DFT results

As measured, SiP2 (phase not stated) has a bulk modulus of 128.4 GPa (298 K).
Q: What does PBEsol give for pyrite-type silicon diphosphide (space group Pa-3)?
A: The incompressibility is 120 GPa.

Q: What does SevenNet-l3i5 (machine-learned potential) give for Ge2ZrHfO6 (space group P4/mmm)?
A: The incompressibility is 161 GPa.

Q: What does PBEsol give for TiNbB4 (space group P6/mmm)?
A: The incompressibility is 284 GPa.

Q: What does PBE give for Ga4Al2P3As3 (space group P3m1) (same cell size and shape as In4Al2P3As3)?
A: The incompressibility is 30 GPa.

Q: What does MACE-MPA-0 (machine-learned potential) give for AgInFe2Te4 (space group I-42m)?
A: The incompressibility is 43 GPa.

Task: estimate the PET-MAD-S 1.6 (machine-learned potential) result for HgZnSe2 (space group P6_3mc).
Answer: incompressibility 52 GPa

As measured, NbP (I41md) has a bulk modulus of 207 GPa (synchrotron XRD in a diamond anvil cell).
Task: estimate the PBEsol result for NbP (space group I41md).
Answer: incompressibility 203 GPa

Task: estimate the PBE result for GaAlP2 (space group P-4m2).
Answer: incompressibility 77 GPa